Compound  Space group  experiment  Theory  Volume [Å³/atom]
Mo3Mn3B4  Amm2  -  r2SCAN meta-GGA  10.3
CrTbSe$_{3}$  Pnma, orthorhombic  -  r2SCAN+rVV10  20.7
Co2(AsO4)Cl  P21/m  volume 13.98 Å³/atom (diffraction)  r2SCAN meta-GGA  13.9
Ba2Ti3O8  C2/c  -  r2SCAN+U  15.1
Ti$_{2}$ScN$_{3}$  P$\bar{3}$m1, trigonal  -  r2SCAN meta-GGA  10.0
2H-CrCuO$_{2}$  -  volume 10.92 Å³/atom (diffraction)  r2SCAN meta-GGA  10.8
La2Ir2Cd  C2/c  -  r2SCAN meta-GGA  23.7
Rb₂LiSb  Cmcm  -  r2SCAN+rVV10  38.6
LiCuO2  C2/m  -  r2SCAN meta-GGA  9.3
C$_{6}$O$_{2}$F$_{4}$  P2$_{1}$/c, monoclinic  volume 12.27 Å³/atom (100 K, diffraction)  r2SCAN+rVV10  11.5
Al$_{4}$HfC$_{4}$  P$\bar{3}$m1, trigonal  -  r2SCAN meta-GGA  11.7
TaMnGe  P-62m  -  r2SCAN meta-GGA  15.0
Ba2Ru3O10  C2/m  -  r2SCAN meta-GGA  13.0
Fe$_{2}$Sr$_{3}$O$_{5}$  Immm, orthorhombic  -  r2SCAN+U  14.6
dolomite CaMg(CO3)2  R-3  volume 10.65 Å³/atom (diffraction)  r2SCAN meta-GGA  10.6
AlInCdS$_{4}$  I$\bar{4}$, tetragonal  -  r2SCAN meta-GGA  24.2